Simulation summary

Compound & Symmetry & System & observed & Functional & Remark & Result \\
\hline
BeCu₂SiS₄ & I4̄2m, No. 121 & +2% (100) biaxial strain & - & DFT (PBEsol) & - & volume 17 Å³ per atom \\
MgGa₂Se₄ (magnesium gallium selenide) & P4̄2m, No. 111 & - & MgGa2Se4 (defect chalcopyrite-like, tetragonal, I-4): band gap = 2.96 eV (powder, 300 K, UV-Vis-NIR diffuse reflectance) & hybrid DFT (HSE06) & - & calculated smallest direct gap 2.259 eV \\
intermetallic W₃Ti & Fm3̄m, No. 225 & in the W₃Mo lattice & - & HISS & - & calculated band gap 0.0 eV \\
Y2PdAg & P4/mmm & +1% biaxial strain in the (110) plane & - & hybrid DFT (HSE06) & doubtful & mean Fermi velocity 6.646 10⁵ m/s \\
ordered Zn₀.₂Hg₀.₈Se₀.₄Te₀.₆ & I4̄m2, No. 119 & - & - & DFT (PBEsol) & - & lowest optical phonon at the zone centre (negative if imaginary) 16.45 cm⁻¹ \\
KGe₂H₃O₅ & P1, No. 1 & - & - & DD-RSH-CAM & - & calculated smallest direct gap 5.638 eV \\
NaCeS₂ (sodium cerium sulfide) & R3̄m, No. 166 & - & - & LDA+SOC & - & net moment 0.2 μB per atom \\
intermetallic SrMg₅ & P6/mmm, No. 191 & - & - & DFT (PBEsol) & - & resistivity times mean free path, ρλ (along c) 12.68 10⁻¹⁶ Ω m² \\